Computed values

| formula | symmetry | case | method | remark | result | observed |
|---|---|---|---|---|---|---|
| fluorite-type PtGa<sub>2</sub> | - | - | DFT (PBE) | without LO-TO splitting | ω<sub>max</sub>(Γ) 163 1/cm | - |
| orthorhombic MgGaAlO<sub>4</sub> | Imma, orthorhombic | - | DFT-LDA | - | theoretical band gap 3.53 eV | - |
| orthorhombic Pb<sub>2</sub>ScVO<sub>6</sub> | Amm2, orthorhombic | at the lattice parameters of Pb<sub>2</sub>ScNbO<sub>6</sub> | RPBE | - | CBM effective mass 1.77 m₀ | - |
| tetragonal MgLa<sub>2</sub>SiO<sub>6</sub> | P4/mmm, tetragonal | - | SevenNet-l3i5 (machine-learned potential) | - | volume 11.3 Å3/atom | - |
| trigonal Zr<sub>10</sub>SiAsSb<sub>6</sub> | P-31m, trigonal | uniaxial [0001] strain of +2% | DFT-LDA | - | mean lateral strain ε<sub>lat</sub> -0.469 % | - |
| monoclinic SnCd<sub>3</sub>S<sub>4</sub> | Pm, monoclinic | at the lattice parameters of SnGe<sub>3</sub>S<sub>4</sub> | DFT-LDA | - | density of states within about 0.2 eV of the Fermi energy 0.104 states/eV per atom | - |
| monoclinic PbSi<sub>5</sub>Ge<sub>4</sub>C<sub>2</sub> | Cm, monoclinic | +1.5% biaxial strain parallel to (001) | PBEsol+D3(BJ) | - | density of states within about 0.4 eV of the Fermi energy 0.127 states/eV per atom | - |
| Cs4Cr2S5 | Cm | - | DFT (PBEsol) | - | magnetic moment per atom 0.55 Bohr magnetons per atom | - |
| tetragonal Cs<sub>3</sub>NbO<sub>8</sub> | I-42m, tetragonal | - | MACE-MPA-0 (machine-learned potential) | without LO-TO splitting | ω<sub>max</sub>(Γ) 818 1/cm | highest zone-centre phonon 835 cm⁻¹ (powder, room-temperature Raman) |
| orthorhombic ordered W<sub>0.5</sub>Mo<sub>0.5</sub>N | Pmm2, orthorhombic | under biaxial strain of +4.5% in the (010) plane, other dimensions fixed | DFT (PBE) | - | theoretical band gap 0.00 eV | - |
| orthorhombic ordered Si<sub>0.25</sub>Ge<sub>0.75</sub>O<sub>2</sub> | Immm, orthorhombic | - | DFT-LDA | - | volume 8.9 Å3/atom | - |
| MgCdSn2O6 | R3 | +1.8% shear strain between [11-20] and [0001] | HSE06@PBE | - | theoretical band gap 3.11 eV | - |
| Bi<sub>2</sub>Te<sub>3</sub> | - | isolated sheet, strained -1% along both in-plane axes | HSE06@PBE | - | EA 4.17 eV | - |
| ZrNbSi4 | F222 | - | PET-OMat-S (machine-learned potential) | - | B<sub>0</sub> 143 GPa | - |
| ZnSnO3 | C2/m | +1% uniaxial strain along [010] | DFT (PBEsol) | doubtful | direction-averaged hole mass m<sub>h</sub> (harmonic mean) 2.829 m₀ | - |
| HgMg3S2Se2 | Cmm2 | - | DFT (PBEsol) | - | total (electronic + ionic) dielectric constant 9.4 | - |
| tetragonal Sc<sub>5</sub>In<sub>2</sub>N<sub>7</sub> | I4/mmm, tetragonal | -2% biaxial strain parallel to (110) | DFT (PBE) | - | theoretical E<sub>g</sub> (direct) 0.193 eV | - |
| orthorhombic In<sub>2</sub>Ga<sub>3</sub>AlSb<sub>6</sub> | Pmm2, orthorhombic | -1.2% biaxial strain parallel to (100) | DFT (PBEsol) | - | unit cell dimension a 4.464 angstrom; length of lattice vector b 13.14 angstrom; unit-cell edge length c 6.184 angstrom; calculated density 5.477 g/cm3; mean nearest-neighbour distance 2.670 angstrom; minimum first-shell coordination distance d<sub>min</sub> of In 2.780 angstrom | - |
| half-Heusler TbNiSb | - | - | DFT (PBE) | - | largest single-site spin moment (m<sub>max</sub>) 5.921 μB | - |
| orthorhombic SnGe<sub>2</sub>SiO<sub>8</sub> | Immm, orthorhombic | uniaxial [001] strain of +3% | SevenNet-0 (machine-learned potential) | - | volume 10.3 Å3/atom | - |
| trigonal GaAl<sub>2</sub>N<sub>3</sub> | P-3m1, trigonal | +3.6% biaxial strain parallel to (10-10) | DFT (PBEsol) | - | theoretical E<sub>g</sub> (direct) 3.316 eV | GaAl2N3 (alloy, P63mc): band gap 4.87 eV (film, optical transmittance and reflectance) |
| GeZnO2 | P3m1 | - | DFT (PBE) | doubtful: the cell is unstable against strain in DFT | C<sub>11</sub> 123.3 GPa; C<sub>12</sub> 91.31 GPa; C<sub>13</sub> 13.78 GPa; C<sub>33</sub> 13.16 GPa; C<sub>44</sub> -9.48 GPa | - |
| tetragonal ScGa<sub>2</sub>AlN<sub>4</sub> | P-42m, tetragonal | - | DFT (PBEsol) | - | unit cell dimension a 4.579 angstrom; unit-cell edge length c 4.516 angstrom; calculated density 4.689 g/cm3; mean nearest-neighbour distance 1.942 angstrom | - |
| cubic BaSrTi<sub>2</sub>O<sub>6</sub> | Fm-3m, cubic | uniaxial [111] strain of -1.5% | hybrid DFT (HSE06) | - | theoretical band gap 3.26 eV | Ba0.5Sr0.5TiO3 (alloy, Pm-3m): optical gap 3.2 eV (film, spin-coated at 8000 rpm on Si(100), annealed 850 C, reflectance Tauc plot) |
| W<sub>2</sub>MoS<sub>6</sub> | - | isolated sheet | DFT (r2SCAN) | - | EA 3.97 eV | - |
| SnGeSe4 | - | sheet | LDA (VWN) | - | theoretical E<sub>g</sub> (direct) 0.321 eV | - |
| rhombohedral CoNi<sub>3</sub>Si<sub>4</sub> | R3, rhombohedral | -0.5% biaxial strain parallel to (0001) | DFT (PBEsol) | - | density of states within about 0.2 eV of the Fermi energy 0.270 states/eV per atom; energy relative to the unstrained structure 0.602 meV/atom; avg. in-plane stress (+ = tension) -1.717 GPa | - |
| orthorhombic ordered Si<sub>0.5</sub>Ge<sub>0.5</sub> | Pmma, orthorhombic | -1.2% biaxial strain parallel to (100) | WC | - | volume 21.3 Å3/atom | - |
| AgCuCoSn | F-43m | - | DFT-LDA | doubtful | volume 14.2 Å3/atom | - |
| tetragonal Sn<sub>3</sub>Zn<sub>2</sub>S<sub>5</sub> | I4/mmm, tetragonal | - | PBE+D3(BJ) | - | volume 21.3 Å3/atom | - |
| orthorhombic ordered Ge<sub>0.8</sub>Si<sub>0.2</sub> | Imma, orthorhombic | +3% biaxial strain parallel to (001) | DFT (PBEsol) | - | volume 22.9 Å3/atom | - |
| hexagonal Mn<sub>6</sub>IrAu | P-6m2, hexagonal | - | MACE-MPA-0 (machine-learned potential) | - | VRH shear modulus G 68.21 GPa; VRH Young's modulus 133.1 GPa; C<sub>11</sub> 172.5 GPa; C<sub>12</sub> 14.90 GPa; C<sub>13</sub> -30.01 GPa; C<sub>33</sub> 137.2 GPa | - |